formula  space group  system  functional  remark  result  measured
Ba₂Ir₃O₁₀  C2/m  -  r2SCAN  -  formation energy from the elements -1.49 eV per atom  -
As₂Ga₃LiTe₂  P-4m2  (001) surface  r2SCAN+rVV10  -  ionization potential 3.36 eV  -
InMgPd  F-43m  (111) surface  r2SCAN  -  r2SCAN E_ads(H₂O, molecular) -0.75 eV  -
NTa₂Zr  P4/nmm  -  r2SCAN  -  modulus of rigidity 81 GPa; Young's modulus E 216 GPa  -
CsS₂Tb  P6₃/mmc  -  r2SCAN, averaged at 300 K, over all directions  -  avg. mh* 1.33 m₀  -
Tc₂TiV  Fm-3m  -  r2SCAN  -  net magnetic moment μ 0.00 Bohr magnetons per atom  -
rocksalt-derived Mg₂N₃Nb  C2/m  -  r2SCAN  -  formation energy from the elements -1.22 eV per atom  -
Li2Ag6Al  P42/mnm  -  r2SCAN  -  modulus of rigidity 24 GPa; Young's modulus E 66 GPa  -
Co₅Ga₄Mn  P4/mmm  (110) surface  r2SCAN  -  meta-GGA (r2SCAN) adsorption energy for *C 1.256 eV; r2SCAN Ead(CH₃) 0.34 eV; atomic carbon adsorption energy minus CH₃ adsorption energy from the r²SCAN meta-GGA 0.92 eV  -
CaZnOS  P63mc  -  r2SCAN+rVV10  -  bulk modulus B 82 GPa  -
ilmenite-type O₃SnZn  -  -  HSE06  -  calculated direct band gap 3.46 eV  band gap = 3.7 eV (powder, optical absorption)
Fe₁₁O₁₂  P-1  -  r2SCAN+U  -  formation energy from the elements -1.47 eV per atom  -
α-AgGaO₂  R-3m  -  HSE06  -  calculated band-gap energy 2.03 eV  band gap = 2.38 eV (α, delafossite)
Na2ZnSnSe4  I-4  (121) surface  r2SCAN  -  surface energy 0.39 J m⁻²  -
HfP₂S₆  Fdd2  -  r2SCAN  -  atomic volume 27.7 Å³/atom  -
Ba₂CuO₃  Immm  -  r2SCAN  -  modulus of rigidity 41 GPa; Young's modulus E 107 GPa  -
Sc2V2O7  C2/m  -  r2SCAN+U  the magnetic order is undecided  net magnetic moment μ 0.18 Bohr magnetons per atom  -
Ag₄Se₈Sn₃  P4₁32  -  r2SCAN+rVV10  -  ρ 6.73 g/cm^3; decomposition energy ΔEd (compound minus competing phases) 1 meV per atom; cohesive energy 3.30 eV per atom  -
C₂NOTi₄  R-3m  -  r2SCAN  -  atomic volume 9.9 Å³/atom  -
Au₅Pd₇  C2/m  interstitial C atom (Cᵢ)  r2SCAN  -  binding energy of an extra carbon atom to the host lattice -1.08 eV; excess volume of the cell with one added C atom over the pristine cell 8.9 Å³; total magnetic moment of the cell with one extra C atom relative to the pristine cell 0.00 Bohr magnetons  -
Ga2Al3O8  C2/m  neutral O vacancy, O-rich  r2SCAN  -  E_form -0.50 eV  -
K₂O₂₂U₇  Pbam  -  r2SCAN  -  bulk modulus B 78 GPa  -
Co(HCO₂)₂·2H₂O  P2₁/c  neutral vacant O site (Va_O), O-rich  r2SCAN+U  -  E_form 3.71 eV  -
CaO₅Ti₂  Pbam  -  HSE06  -  calculated direct band gap 4.35 eV  -